{"formula": "HfS₂", "sg": "P6₃/mmc, hexagonal", "xc": "r²SCAN+D4", "net spin moment [μB per atom]": 0.0}
{"formula": "LiLaIrIn4", "sg": "P4/mmm", "xc": "r2SCAN meta-GGA", "incompressibility [GPa]": 68}
{"formula": "Au₃Cs₃As₂", "sg": "R3̄m, rhombohedral", "xc": "r2SCAN meta-GGA", "cell volume per atom [Å³/atom]": 34}
{"formula": "CePtAl4Si2", "sg": "P4/mmm", "xc": "r2SCAN meta-GGA", "formation energy per atom [eV atom⁻¹]": -0.7}
{"formula": "LiNiVF7", "sg": "C2", "xc": "PBE+U", "cell volume per atom [Å³/atom]": 12}
{"formula": "Li5CuO4", "sg": "C2/m", "xc": "r2SCAN meta-GGA", "net spin moment [μB per atom]": 0.0}
{"formula": "NbScBa₂O₆", "sg": "R3̄m, rhombohedral", "xc": "r2SCAN meta-GGA", "cell volume per atom [Å³/atom]": 14}
{"formula": "BiAcRa₂O₆", "sg": "R3̄, rhombohedral", "xc": "r²SCANh", "formation energy per atom [eV atom⁻¹]": -2.5}
{"formula": "ZrRbAsS", "sg": "R3m, rhombohedral", "xc": "HSE06 hybrid DFT", "calculated band gap [eV]": 0.9}
{"formula": "Zr₂CaBaO₆", "sg": "R3, rhombohedral", "xc": "r2SCAN meta-GGA", "net spin moment [μB per atom]": 0.0}
{"formula": "MgRhGa", "sg": "P4/nmm", "xc": "r2SCAN meta-GGA", "net spin moment [μB per atom]": 0.0}
{"formula": "Sc2NiB6", "sg": "Cmmm", "xc": "DFT (PBE)", "crystallographic density D_x [g/cm3]": 4.26, "energy above the convex hull of competing phases [meV per atom]": 23, "E_coh per atom [eV atom⁻¹]": 6.25, "N(E_F) [per eV per atom]": 0.37}
{"formula": "Ca2CuZn2As3", "sg": "P63/mmc", "xc": "HSE06 hybrid DFT", "formation energy per atom [eV atom⁻¹]": -0.8}
{"formula": "PbPd₂Li₄Si", "sg": "P4̄m2, tetragonal", "xc": "r2SCAN meta-GGA", "cell volume per atom [Å³/atom]": 15}
{"formula": "Cu₂CaSiS₄", "sg": "I4̄2m, tetragonal", "xc": "r2SCAN meta-GGA", "cell volume per atom [Å³/atom]": 20}
{"formula": "NbMg₂N₃", "sg": "P3̄m1, trigonal", "xc": "r2SCAN meta-GGA", "crystallographic density D_x [g/cm3]": 4.69, "energy above the convex hull of competing phases [meV per atom]": 219, "E_coh per atom [eV atom⁻¹]": 5.06, "N(E_F) [per eV per atom]": 0.32}
{"formula": "RhNaGeO₄", "sg": "P6̄, hexagonal", "xc": "r²SCAN, Reuss's bound at 300 K", "bulk modulus (Reuss bound) at room temperature calculated with r²SCAN [GPa]": 156.8}
{"formula": "ThRe3C2", "sg": "P6/mmm", "xc": "r2SCAN meta-GGA", "net spin moment [μB per atom]": 0.0}
{"formula": "NbZrI₅", "sg": "P1̄, triclinic", "case": "element: Nb", "xc": "r²SCAN+U+V (U and V by linear response)", "highest r2SCAN+U+V on-site magnetic moment [μB]": 0.00}
{"formula": "ScSmF₆", "sg": "Imma, orthorhombic", "xc": "DFT (PBE)", "remark": "4f levels left out", "calculated minimum vertical gap between the valence and conduction bands [eV]": 6.81}
{"formula": "LuMnGa", "sg": "P4/nmm", "xc": "r2SCAN meta-GGA", "net spin moment [μB per atom]": 0.0}
{"formula": "AgZnVO4", "sg": "Pc", "xc": "LAK", "calculated offset of the lowest direct bandgap above the fundamental bandgap in the LAK meta-GGA [eV]": 0.04}
{"formula": "Zr₆BeCl₁₂", "sg": "R3̄, rhombohedral", "xc": "HSE06 hybrid DFT", "calculated band gap [eV]": 1.7}
{"formula": "In₅Ni₈Co", "sg": "Amm2, orthorhombic", "xc": "r2SCAN meta-GGA", "formation energy per atom [eV atom⁻¹]": -0.1}
{"formula": "AgCoF5", "sg": "C2/c", "xc": "r²SCAN+rVV10", "crystallographic density D_x [g/cm3]": 4.70, "energy above the convex hull of competing phases [meV per atom]": 8, "E_coh per atom [eV atom⁻¹]": 3.61}
{"formula": "NaLiAl2S4", "sg": "Pc", "xc": "r²SCANh", "cell volume per atom [Å³/atom]": 21}
{"formula": "U₂Ca₂N₅", "sg": "Cmcm, orthorhombic", "xc": "r2SCAN meta-GGA", "formation energy per atom [eV atom⁻¹]": -1.4}
{"formula": "PdSn2", "sg": "Pa-3", "experimental value": "PdSn2 (I41/acd): volume 21.37 Å³/atom (diffraction)", "xc": "r2SCAN meta-GGA", "cell volume per atom [Å³/atom]": 23}
{"formula": "quadruple perovskite Ti₄Cu₃CaO₁₂", "xc": "r²SCAN+U", "formation energy per atom [eV atom⁻¹]": -2.6}
{"formula": "Mn₃Li₂Te₄", "sg": "I4̄2m, tetragonal", "xc": "r²SCAN+rVV10", "remark": "the magnetic order is undecided", "maximum local moment m_max [μB]": 4.29, "FM stabilisation energy against the most favourable competing order [meV per magnetic atom]": -249.7}
{"formula": "KCdBi", "sg": "P4/nmm", "xc": "r²SCAN+rVV10", "shear modulus of elasticity [GPa]": 12, "elastic modulus [GPa]": 31}
{"formula": "VWN2", "sg": "R3m", "xc": "r2SCAN meta-GGA", "net spin moment [μB per atom]": 0.0}